First-principles data

GGA-PBEsol gives cubic Cu2 Ni1 (Fm-3m) (lattice fixed to that of NiPt2) a net moment of 0.00 μB/atom.

GGA-PBE gives orthorhombic Co1 Fe2 Mn1 Ni8 (Pmm2) ((010)-plane biaxial strain: -0.8%) a net moment of 1.29 μB/atom.

GGA-PBEsol predicts that monoclinic Fe1 O2 Se2 Ta1 (P2/m) (+1.5% strain along [001], no Poisson relaxation) has a net moment of 0.00 μB/atom.

WC predicts that orthorhombic Nb1 O4 V1 (Cmmm) has a net moment of 0.30 μB/atom.

GGA-PBEsol gives AgCoAl (R3m) a net moment of 0.31 μB/atom.

GGA-PBEsol predicts that Co3Si (P63/mmc) (spins ferromagnetic) has a net moment of 0.72 μB/atom.

GGA-PBEsol predicts that hexagonal O6 Ti1 Y3 (P-62m) has a net moment of 0.08 μB/atom.

GGA-PBE predicts that tetragonal Al2 Co1 Ir1 (P4/mmm) (+0.8% [100] uniaxial strain) has a net moment of 0.06 μB/atom.

GGA-PBEsol gives cubic F3 Mn1 Na1 (Pm-3m) a net moment of 0.00 μB/atom.

GGA-PBE gives Co3Sn2S2 (R-3m) (spins alternating (0001) planes) a net moment of 0.00 μB/atom. Measurements on Co3Sn2S2 (R-3m) find a saturation moment per atom of 0.1243 μB (powder, magnetisation).

GGA-PBEsol gives Fe2Co3Pd3 (R-3m) a net moment of 1.49 μB/atom.

mBJ predicts that monoclinic Ga1 I1 Mn1 Te2 (P2/m) has a net moment of 0.00 μB/atom.

mBJ gives KMgNiO6I (P312) (+2.4% biaxial strain in the (0001) plane) a net moment of 0.20 μB/atom.

GGA-PBE predicts that orthorhombic Co1 Fe1 Mn1 Ni5 (Pmm2) has a net moment of 1.30 μB/atom.

GGA-PBE predicts that tetragonal Cu2 Ga1 Mn1 Se4 (I-4) ((001)-plane biaxial strain: +1.6%) has a net moment of 0.50 μB/atom.

r2SCAN meta-GGA predicts that tetragonal Mn2Sb (P4/nmm) (+1.5% [001] uniaxial strain) has a net moment of 0.00 μB/atom. As measured, Mn2Sb (P4/nmm) has a net moment of 0.58 μB/atom (roughly, on a bulk sample).

PW91 predicts that tetragonal Ga6 Gd1 Na1 (P4/mmm) ((110)-plane biaxial strain: -4.5%) has a net moment of 0.88 μB/atom.

DFT-LDA gives hexagonal Co1 Ru3 (P-6m2) ((0001)-plane biaxial strain: +1%) a net moment of 0.26 μB/atom.

GGA-PBE gives ScBiFe2O6 (R3) (at 3 GPa) a net moment of 0.00 μB/atom.

PBE+U gives Eu3Pd4Ge4 (I-43m) a net moment of 1.96 μB/atom.

GGA-PBE predicts that hexagonal Cd1 Cs6 Ni1 O2 (P-6m2) ((10-10)-plane biaxial strain: -1.5%) (remark: doubtful: the cells may be in different spin or electronic states, so their differences needn't come from the stated change) has a net moment of 0.00 μB/atom.

GGA-PBEsol gives Mn2Ag4GaSi (R-3m) a net moment of 1.02 μB/atom.

GGA-PBEsol predicts that orthorhombic Al1 Co1 Pt1 Ti1 (Pmmm) has a net moment of 0.22 μB/atom.

GGA-PBEsol gives Nb6Fe7 mu phase a net moment of 0.68 μB/atom.

GGA-PBEsol predicts that stannite Cu2MnSnS4 (I-42m) ((001)-plane biaxial strain: +0.75%) has a net moment of 0.60 μB/atom. Experiment gives unstrained Cu2MnSnS4 (I-42m) a saturation moment per atom of 0.5875 μB (in a saturating field, 1.4 K, vibrating-sample magnetometry).

DFT-LDA predicts that cubic Cu1 Gd1 (Pm-3m) (at 4 GPa) has a net moment of 3.53 μB/atom.

LAK gives cubic Co (Fm-3m) a net moment of 1.88 μB/atom. Experiment gives it a saturation moment per atom of 1.7 μB (fcc, bulk phase value).

GGA-PBE predicts that L12 Fe3Pd has a net moment of 2.10 μB/atom.

DFT-LDA predicts that trigonal Co1 Mg5 O6 (P3m1) has a net moment of 0.25 μB/atom.

PW91 gives orthorhombic Co1 Fe2 Ni1 (Pmmm) a net moment of 1.83 μB/atom.

HSE06 hybrid DFT predicts that CdCr2S4 thiospinel ((001)-plane biaxial strain: +1%) has a net moment of 0.86 μB/atom. Experimentally, unstrained CdCr2S4 (Fd-3m) has a saturation moment per atom of 0.8286 μB (single crystal, 4.5 K, SQUID magnetometry at 1 T).

optB86b-vdW gives V3PdZn8 (P4/mmm) (remark: not the ground state; doubtful) a net moment of 0.05 μB/atom.